hybrid DFT (HSE06) gives Mg5 Zr4 (space group I4/mmm) a V/N of 22.8 A^3/atom. DFT-PBEsol gives La4Y3AlO12 (space group P-1) a V/N of 14.0 A^3/atom. r2SCAN+D3(BJ) predicts that In2 Mg5 Sr1 (space group Immm) has a V/N of 26.1 A^3/atom. PET-OMat-S (machine-learned potential) gives rock-salt neptunium mononitride a V/N of 14.3 A^3/atom. MACE-MPA-0 (machine-learned potential) gives orthorhombic barium vanadium trisulfide a V/N of 22.1 A^3/atom. In the lab, BaVS3 (Cmc21) shows a volume of 21.73 Å³/atom (diffraction). PET-OMat-S (machine-learned potential) gives RuRh2Pd (space group R-3m) a V/N of 14.3 A^3/atom. DFT (r2SCAN) gives S2 Sc6 Te3 (space group C2) a V/N of 23.5 A^3/atom. hybrid DFT (HSE06) gives TaN (tantalum(III) nitride) (space group I4$_{1}$md) a V/N of 10.7 A^3/atom. Experimentally, TaN (P6/mmm) has a volume of 11.28 Å³/atom (diffraction).